Computed values

DFT (PBEsol) gives iridium on the rhodium site (IrRh) in EuRhAl4Si2 (P4/mmm) (1 in 4) a density of states within about 0.4 eV of the Fermi level of 0.545 states/eV per atom, a spin polarisation near the Fermi level of 53.19 %, a net spin moment of the cell of 27.31 μB and a largest spin moment on one atom of 6.737 μB.
HSE06+D3(BJ) gives tin on the indium site (SnIn) in PtInF6 (C2/m) (1 in 4) (remark: doubtful: it relaxed to a cell whose proportions differ from the given one's by over 8%) a density of states within about 0.4 eV of the Fermi level of 0.176 states/eV per atom.
PET-OMat-S (machine-learned potential) gives Sc2GeTe4 (I-4m2) a lowest optical phonon at the zone centre (negative if imaginary) of -50.15 cm⁻¹.
DFT (PBEsol) gives Ag2GeS3 (Cc) (remark: doubtful: the gap is so narrow that the bands may be inverted) a mean electron effective mass of 0.08 m_e.
DD-r²SCANH predicts that rhodium on the copper site (RhCu) (site 1 of 2) in kesterite CZGeS (I-4) (1 in 10) has a calculated widest gap near the Fermi level of 1.245 eV, a calculated gap between filled and empty levels of 1.245 eV, a net spin moment of the cell of 2 μB and a largest spin moment on one atom of 1.339 μB. In the lab, undoped Cu2ZnGeS4 (I-4) shows a band gap of 2.25 eV (single crystal, spectroscopic ellipsometry at room temperature).
DFT (r2SCAN) gives a neutral indium vacancy (VIn) (4-fold site) in ScPd2In7 (I4/mmm) (30-atom cell) a density of states within about 0.4 eV of the Fermi level of 0.373 states/eV per atom.
DFT (r2SCAN) predicts that Hf5ZrC3N3 (Amm2) has a density of states within about 0.4 eV of the Fermi level of 0.210 states/eV per atom.
DFT (r2SCAN) predicts that CaLa2SbN (P4/mmm) has a density of states within about 0.4 eV of the Fermi level of 0.654 states/eV per atom.